Within r2SCAN, the (110) surface of VF2 (space group Pbcn, #60) is found to have a VBM depth below vacuum of 3.81 eV. Au2InGaTe4 (space group I222, #23) (temperature: 600, bands: hse06, carriers: electrons, doping: 19) was studied in perturbation theory (r2SCAN), where its electronic contribution to the dielectric constant as entered in AMSET equals 8.9. Within r2SCAN+U, Ti4V2O11 (space group P-1) is found to have a highest magnetic moment on any atom of 1.48 μB, a volume magnetization μ0M of 0.00 T and a FM stabilisation energy against the most favourable competing order of -19 meV per magnetic atom. Li2NiSi (space group F-43m) (compare: mixture) was studied in PBEsol against the same mixture relaxed again, where its PBEsol energy relative to the mixture of competing phases equals 36 meV/atom. Within r2SCAN, Na4MgN (space group P4/nmm, #129) is found to have a net spin moment of 0.00 μ_B/atom. Li8Mg3CdSi4Te16 (space group P-4, #81) was studied in r2SCAN, where its compression modulus equals 28 GPa. SrOs2Be2 (space group I4/mmm, #139) was studied in r2SCAN, where its volume per atom equals 17.6 Å³ per atom. Within r2SCAN, Pd5Cu2In2 (space group Cmmm) is found to have a density ρ of 10.79 g cm⁻³, a cohesive energy Ec of 4.07 eV/atom and a N(EF) of 0.256 per eV per atom. Within r2SCAN+U, Cu4ZnTa2SbO12 (space group P1) is found to have a density ρ of 7.61 g cm⁻³. paramontroseite VO2 was studied in r2SCAN+U, where its compression modulus equals 146 GPa. As measured, VO2 (monoclinic M1, P21/c) has a bulk modulus of 194 GPa (single crystal, 300 K, single-crystal XRD equation of state). Within r2SCAN+U, Hg2TiO4 (space group Fddd, #70) is found to have a modulus of elasticity in shear of 14 GPa and a modulus of elasticity in tension of 38 GPa. Within r2SCANh, CaCu3O4 (space group Pm-3n, #223) is found to have a formation energy from the elements of -1.43 eV/atom.